* CsTlAs2F12 (space group P-1): DFT (PBE) calculated smallest direct gap 5.007 eV
* θ-TaN, -2% biaxial strain in the (0001) plane: DFT (PBE) volume 10.4 Å³ per atom; vs experiment: unstrained TaN (P-6m2): volume = 10.78 Å³/atom (diffraction)
* GaS (space group R-3m): PBE+D3(BJ) density 3.930 g/cm³, mean distance to the nearest neighbour 2.343 Å, lattice constant a 3.597 Å, lattice constant c 23.03 Å, shortest distance from Ga to another atom 2.343 Å; vs experiment: a = 3.605, c = 23.45 Å (3-layer polytype, powder X-ray diffraction); GaS (P63/mmc): density = 3.86 g/cm³ (298 K)
* AgAlMo2O8 (space group P2): DFT (PBE) (remark: doubtful) electron effective mass 3.52 electron masses
* ZrSiC2 (space group P63mc): PET-OMat-S+D3(BJ) (machine-learned potential) lowest optical phonon at the zone centre (negative if imaginary) 46.17 cm⁻¹
* CePdSn (space group F-43m): DFT (LDA) shear modulus (Hill average) 35.77 GPa, Young's modulus (Hill average) 95.93 GPa, elastic constant C11 167.8 GPa, elastic constant C12 67.11 GPa, elastic constant C44 28.38 GPa
* Ta2NbP3 (space group P-6m2): PET-OMAD-S (machine-learned potential) bulk modulus 190 GPa
* WTiSi2 (space group Pmc21), -1.5% uniaxial strain along [010]: BLYP calculated band gap 0.00 eV
* TiGeO4 (space group P-4m2): SevenNet-0 (machine-learned potential) volume 10.3 Å³ per atom
* CuFeC2O6 (space group R-3), -1.5% biaxial strain in the (0001) plane: DFT (PBE) largest spin moment on one atom 3.806 μB, energy relative to the unstrained cell 3.739 meV/atom, mean in-plane stress, positive in tension -3.716 GPa
* AlPO4 (space group I-4): PBE+D3 electron effective mass 0.57 electron masses
* InGaN2 (space group P3m1): DFT (PBEsol) volume 13.4 Å³ per atom
* Cu2InAlSe4 (space group I-4): revPBE (remark: doubtful: it includes the strain energy of another functional's geometry) formation energy -0.48 eV per atom
* Ga4Sb3Bi (space group Pm): PET-OMat-S+D3(BJ) (machine-learned potential) volume 29.6 Å³ per atom
* KCNSe (space group Pbcm): DFT (r2SCAN) (remark: doubtful) hole mass (harmonic mean over directions) 1.411 m_e
* Pt2NiIn (space group C2/m): DFT (LDA) formation energy -0.22 eV per atom